Calculated properties

crystal, symmetry, system, theory, remark, result, experiment
nickel monosilicide (NiSi), C2/m, -, r²SCAN, -, atomic volume 12.0 Å³/atom, NiSi (Pnma): volume 12.09 Å³/atom (diffraction)
Ti3Nb2VN6, Pmm2, "W dopant on a Nb site (site 1 of 2), 1 in 8", HSE06, -, net μ_spin per cell 6.583 μ_B; largest on-site spin moment 1.855 μ_B, -
Ba2Au4Ga3Sb, P-4m2, "Ge dopant on a Sb site, 1 in 4", r2SCAN+SOC, doubtful: it includes the strain energy of another functional's geometry, substitution energy E_sub 0.19 eV, -
La2YGaN, P4/mmm, -, BEEF-vdW, -, average DOS within approximately ±0.4 eV of the Fermi level 0.564 states/eV per atom, -
SrZnBiSb, C2/m, "neutral Zn vacancy, 32-atom cell, from the pure elements", GGA-PBEsol, -, E_f 0.37 eV, -
MnFeGe, P-62m, "neutral Ge vacancy (next to 6 Fe and 3 Mn), 27-atom cell, from the pure elements", r²SCAN, doubtful: it includes the strain energy of another functional's geometry, E_f 1.13 eV, -
ScFe4Al8, I4/mmm, -, r²SCAN, -, average DOS within approximately ±0.4 eV of the Fermi level 0.458 states/eV per atom; spin polarization ratio near the Fermi energy -33.91 %; largest on-site spin moment 1.842 μ_B, "ordered moment 1.19 μB (single crystal, for Fe, 8 K, single-crystal neutron diffraction)"
CdCo2F6, P-31m, -, HISS, -, largest on-site spin moment 2.752 μ_B, -
ZrAsS, C2/m, "neutral N in an interstitial position, 30-atom cell", HSE06, -, average DOS within approximately ±0.4 eV of the Fermi level 0.091 states/eV per atom, -
Ba4As, R-3m, "Sr dopant on a Ba site (12-fold site), 1 in 28", r2SCAN+SOC, -, average DOS within approximately ±0.4 eV of the Fermi level 1.031 states/eV per atom, -
Y5CN4, R-3m, -, HISS, -, computed band gap 0.00 eV, -
Ge3C2, I-4m2, -, r2SCAN+SOC, -, average DOS within approximately ±0.4 eV of the Fermi level 0.066 states/eV per atom, -